Simulation summary

[DFT-PBEsol] B2 CuZr, +3% biaxial strain in the (111) plane: density of states within about 0.2 eV of the Fermi energy = 1.398 states/eV per atom, mean magnitude of the group velocity on the Fermi surface = 2.918 10⁵ m/s, maximum spin magnetic moment on a single atom = 0.000 μ_B, energy difference ΔE with respect to the unstrained lattice = 17.20 meV/atom, half-trace of the in-plane stress tensor (compression negative) = 5.582 GPa
[DFT-PBEsol] Hf2TiSe6 (P-3m1), +1.6% biaxial strain in the (11-20) plane (remark: doubtful): density of states within about 0.2 eV of the Fermi energy = 0.142 states/eV per atom
[DFT-PBEsol] ruthenium, +0.75% biaxial strain in the (10-10) plane: density of states within about 0.2 eV of the Fermi energy = 0.807 states/eV per atom, mean magnitude of the group velocity on the Fermi surface = 6.495 10⁵ m/s, energy difference ΔE with respect to the unstrained lattice = 3.316 meV/atom, half-trace of the in-plane stress tensor (compression negative) = 5.396 GPa
[DFT-PBEsol] rock salt titanium carbide: density of states within about 0.2 eV of the Fermi energy = 0.150 states/eV per atom, polycrystalline shear modulus in the Voigt-Reuss-Hill approximation = 189.1 GPa, modulus of elasticity (Hill average) = 459.4 GPa, C11 = 559.0 GPa, C12 = 123.5 GPa, C44 = 172.1 GPa [experiment: shear modulus = 186 GPa (single crystal, 298 K), Young's modulus = 451 GPa (fcc), C11 = 500 GPa (NaCl structure), C12 = 113 GPa (NaCl structure), C44 = 175 GPa]
[DFT-PBE] Hf₂ZrWC₄ (C2/m): density of states within about 0.2 eV of the Fermi energy = 0.299 states/eV per atom
[vdW-DF2] YTiO3 (R-3c): density of states within about 0.2 eV of the Fermi energy = 0.351 states/eV per atom, spin polarization near E_F = 91.53 %, maximum spin magnetic moment on a single atom = 0.826 μ_B [experiment: YTiO3 (Pnma): ordered moment = 0.753 μB (for Ti, the component along the 7.6 Å axis, at 2 K, by neutron diffraction, on a powder)]
[DFT-PBE] Na₂H₂AsCl (Pm), on the lattice of Na2H2PCl (remark: doubtful): density of states within about 0.2 eV of the Fermi energy = 0.070 states/eV per atom
[DFT-r2SCAN] Ni3Pd (Fm-3m), at 5 GPa: density of states within about 0.2 eV of the Fermi energy = 1.013 states/eV per atom, mean magnitude of the group velocity on the Fermi surface = 3.647 10⁵ m/s, spin polarization near E_F = -71.63 %, maximum spin magnetic moment on a single atom = 0.797 μ_B
[TPSS] D023 hafnium trialuminide, +2% biaxial strain in the (110) plane: density of states within about 0.2 eV of the Fermi energy = 0.280 states/eV per atom
[DFT-PBEsol] HfCoNiSi₂ (I4̄m2): density of states within about 0.2 eV of the Fermi energy = 0.690 states/eV per atom, spin polarization near E_F = 6.04 %, maximum spin magnetic moment on a single atom = 0.305 μ_B
[rVV10] WSiC2 (P3m1): density of states within about 0.2 eV of the Fermi energy = 0.394 states/eV per atom
[DFT-r2SCAN] InGaAsSb (Pmm2), at 2 GPa: density of states within about 0.2 eV of the Fermi energy = 0.351 states/eV per atom
[SCAN] tetragonal perovskite SRO (I4/mcm): density of states within about 0.2 eV of the Fermi energy = 0.242 states/eV per atom, spin polarization near E_F = -97.01 %, maximum spin magnetic moment on a single atom = 1.413 μ_B [experiment: SrRuO3 (Pnma): ordered moment = 1.4 μB (for Ru, neutron powder diffraction)]
[rVV10] CoPbH₃ (Cmcm), at 1 GPa: density of states within about 0.2 eV of the Fermi energy = 0.447 states/eV per atom
[vdW-DF-cx] FeNiC₂O₆ (R3̄) (remark: not the ground state): density of states within about 0.2 eV of the Fermi energy = 0.755 states/eV per atom, spin polarization near E_F = -41.93 %, maximum spin magnetic moment on a single atom = 3.613 μ_B
[DFT-r2SCAN] SiSn (Pm3̄m): density of states within about 0.2 eV of the Fermi energy = 0.518 states/eV per atom, mean magnitude of the group velocity on the Fermi surface = 13.94 10⁵ m/s